[HSEsol] ZrPtS2Se2, sheet (remark: doubtful): conduction band minimum below the vacuum level = 4.74 eV
[HSE06] Zn₂NCl (Pna2₁), (100) surface, 9.1 Å film: ionisation energy = 6.43 eV
[r2SCAN] Si₄GeC₃ (P4̄3m): density = 3.626 g/cm3, ⟨d_NN⟩ = 1.995 angstrom, lattice parameter a = 4.660 angstrom, average distance from Ge to its 4 nearest neighbors = 2.193 angstrom, average distance from C to its 4 nearest neighbors = 1.967 angstrom
[rSCAN] In₄CuAg (I422): DOS near E_F (about ±0.4 eV) = 0.345 states/eV per atom
[PBE] Al₃NiPt, film, in (112̄0) orientation,, about 8 Å thick, with Ru for the outermost Al: net magnetic moment μ = 0.03 μB per atom
[PBE+D3(BJ)] ordered In₀.₇₅Ga₀.₂₅Se (Cm), nanosheet, 2 layers: ⟨d_NN⟩ = 2.587 angstrom, thickness between the outermost atoms = 13.61 angstrom, mean interlayer spacing ⟨d⟩ = 8.253 angstrom
[r2SCAN+D3(BJ)-ATM] ordered Ga₀.₅Al₀.₅N (Cm), neutral vacancy on the Ga sublattice (site 1 of 3), 36-atom cell, from the pure elements (remark: doubtful: it includes the strain energy of another functional's geometry): formation enthalpy = 7.66 eV
[MACE-MPA-0+D3(BJ) (machine-learned potential)] PbZnO2 (P21/m), (010) surface, 16.5 Å film (remark: doubtful: the cells may differ in a second way, such as a distortion that only some of them made, so their differences needn't come from the stated change): surface energy γ = 0.58 J/m²
[PET-OMat-S (machine-learned potential)] Ta3Ti (Fm-3m): formation energy per atom = 0.05 eV per atom
[r2SCAN] In3Al3As5P (Cm): calculated E_gap = 1.23 eV
[MACE-MPA-0 (machine-learned potential)] rhombohedral AlBiO₃ (R3c): formation energy per atom = -2.23 eV per atom
[LDA] vacancy-ordered double perovskite TiRb₂Cl₆, (111) surface, 17.1 Å film: conduction band minimum below the vacuum level = 4.75 eV
[HSEsol] Zn₃S₂Se (R3m), (112̄0) surface, 7.7 Å film: calculated E_gap = 3.54 eV
[HSE06] CdCl₂ (R3̄m), nanosheet, 1 layer: calculated minimum direct band gap = 5.189 eV; vs measured: bulk CdCl2 (R-3m): band gap 6.4 eV (single crystal, near-normal-incidence reflectance)
[PBE] ordered Ga₀.₂Al₀.₈P (Cm): volume per atom = 20.9 Å3/atom
[PW91] WGeSi (I4mm), (110) surface, 4.6 Å film (remark: doubtful: it includes the strain energy of another functional's geometry): surface energy γ = 1.78 J/m²
[r2SCAN] TiWN₂ (P3̄m1), neutral vacancy on the W sublattice, 36-atom cell, from the pure elements (remark: doubtful: it includes the strain energy of another functional's geometry): formation enthalpy = 1.24 eV
[PBE] HfSi, film, in (100) orientation,, about 10 Å thick, with Zr for the outermost Hf: work function φ = 2.64 eV
[PET-OMAD-S+D3(BJ) (machine-learned potential)] MoSeTe (P63mc): formation energy per atom = -0.46 eV per atom
[WC] Al₅GaP₃As₃ (P3m1), Pb on the Al site (site 3 of 5), 1 in 20 (remark: doubtful: it includes the strain energy of another functional's geometry): substitution energy E_sub = 2.37 eV
[LDA] WSSe (P-3m1), sheet, 3 layers (remark: doubtful): conduction band minimum below the vacuum level = 4.59 eV
[PBEsol] PdCoSi₂ (P2₁): formation energy per atom = -0.52 eV per atom
[r2SCAN+rVV10] cinnabar-type HgSe (P3₁21), (101̄0) surface, 9.8 Å film: conduction band minimum below the vacuum level = 4.60 eV
[PBE] dhcp Co, (0001) surface, 10.1 Å film: net magnetic moment μ = 1.65 μB per atom